Calculated properties

Q: What does PET-OMat-S (machine-learned potential) give for monoclinic GeSi2O6 (C2, No. 5) (-1.5% biaxial strain in the (100) plane)?
A: The average volume per atom is 13.3 Å3/atom.

Q: What does PBE0@PBE give for orthorhombic Al3B5N8 (Pmm2, No. 25)?
A: The theoretical minimum direct band gap is 5.013 eV.

Task: estimate the DFT (PBEsol) result for monoclinic ordered Ge1.5Si1.5N4 (C2, No. 5) (-1% uniaxial strain along [001]).
Answer: strain energy per atom 0.638 meV per atom and σ (uniaxial, tension positive) -1.962 GPa

Q: What does DFT (PBEsol) give for SrFeO2 (P4/mmm) (+1.6% biaxial strain in the (001) plane)?
A: The average volume per atom is 13.0 Å3/atom.
In the lab, unstrained SrFeO2 (P4/mmm) shows a volume of 13.84 Å³/atom (diffraction).

Task: estimate the SevenNet-0 (machine-learned potential) result for CdHgS2 (P3m1).
Answer: C44 10.34 GPa, Hill-averaged Poisson ratio 0.385, aggregate compressional wave velocity VP 3.356 km/s, transverse sound velocity vt of the polycrystalline aggregate 1.450 km/s and Debye temperature from elastic constants 163.0 K

Q: What does optB86b-vdW give for TiSi3C4 (P-4m2) (remark: doubtful)?
A: The electron band mass is 0.38 mₑ.

Q: What does LDA+SOC give for hexagonal PtB (P63/mmc, No. 194)?
A: The theoretical E_gap is 0.00 eV.

Task: estimate the WC result for tetragonal TaHfC2 (P4/mmm, No. 123).
Answer: average volume per atom 11.6 Å3/atom

Task: estimate the DFT (PBEsol) result for monoclinic WSnO5 (Pm, No. 6) (+3.6% uniaxial strain along [001]).
Answer: theoretical E_gap 0.16 eV

Task: estimate the B3LYP result for orthorhombic ordered In0.75Ga0.25P (Amm2, No. 38) (on the lattice of In3GaAs4).
Answer: theoretical minimum direct band gap 1.161 eV
Measurements on In0.75Ga0.25P (P63mc) find a band gap of 1.6 eV (nanostructure, 10 K, photoluminescence assigned to band-to-band emission).

Task: estimate the DFT (PBE) result for tetragonal NbZrN2 (P4/mmm, No. 123) (+1.2% biaxial strain in the (001) plane).
Answer: strain along the (001) plane normal -0.607 %

Task: estimate the DFT (PBEsol) result for Na2LiAlH6 (Fm-3m) (-2% uniaxial strain along [110]) (remark: doubtful).
Answer: electron band mass 0.43 mₑ